{"compound": "Sr3Mn2Sb2Te2", "space_group": "P-3m1, trigonal", "method": "HSE06", "calculated band gap [eV]": 1.20}
{"compound": "LuTaN2", "space_group": "P63/mmc, hexagonal", "method": "r2SCAN", "bulk modulus [GPa]": 276}
{"compound": "MgRuSn4", "space_group": "I4/mcm", "method": "r2SCAN", "net magnetic moment [μB per atom]": 0.00}
{"compound": "ordered Ga0.5Al0.5P", "space_group": "Pmn21, orthorhombic", "method": "r²SCANh", "formation energy [eV per atom]": -0.57}
{"compound": "BaGe6", "space_group": "R-3c, rhombohedral", "method": "r2SCAN", "volume [Å³ per atom]": 25.1, "experiment": "BaGe6 (Cmcm): volume = 22.73 Å³/atom (293 K, diffraction)"}
{"compound": "Cs2CoMn2Te4", "space_group": "P4222", "method": "r²SCAN+rVV10", "formation energy [eV per atom]": -0.78}
{"compound": "KVAs", "space_group": "P4/nmm, tetragonal", "method": "r2SCAN", "volume [Å³ per atom]": 25.0}
{"compound": "CrMnSi", "space_group": "P3m1, trigonal", "method": "PBEsol", "remark": "the magnetic order is undecided", "net magnetic moment [μB per atom]": 0.12}